Computed values

crystal	symmetry	case	method	remark	formation energy per atom [eV atom⁻¹]	measured
orthorhombic osmium diboride	-	-	AM05	-	-0.24	-
rubidium hexafluorozirconate	P3̄m1, No. 164	-	vdW-DF-cx	-	-3.49	-
CsCl-type GaRu	-	-	DFT-PBE	-	-0.27	formation enthalpy -70.8 kJ/mol, or -0.3669 eV/atom (powder, high-temperature direct synthesis calorimetry)
Cu3Au-type Pt₃Sc	-	structure from r2SCAN relaxation	RPA	-	-1.09	formation enthalpy -380 kJ/mol
rock-salt sodium fluoride	Fm3̄m, No. 225	-	DFT-PBE	-	-2.71	formation enthalpy -571 kJ/mol (298 K)
OsGe2	C2/m	-	PBE0	-	-0.19	-
alpha-strontium metatantalate	-	-	DFT-PBE	-	-3.02	-
RTA	Pna2₁, No. 33	-	r²SCAN0	-	-2.39	-
In₂Li₂GeS₆	Cc, No. 9	-	DFT-PBEsol	-	-0.77	-
schreibersite (triiron phosphide)	-	-	r²SCAN0	-	-0.27	formation enthalpy -39 kcal/mol (298 K)
La3CuGeSe7	P63	-	vdW-DF2	-	-1.46	-
Pb₂RbCl₅	P2₁/c, No. 14	-	DFT-PBEsol	-	-1.43	-
lanthanum oxide bromide	P4/nmm, No. 129	-	optB88-vdW	-	-3.21	-
orthorhombic silicon(IV) sulfide	-	-	HSE06+D3	-	-0.74	formation enthalpy -250 kJ/mol (298 K, thermochemical tables)
AgBiP2S6	P-1	-	DFT-PBE	it relaxed far from the starting structure	-0.27	-
Zn2PN3	Cmc21	-	BLYP	-	-0.25	-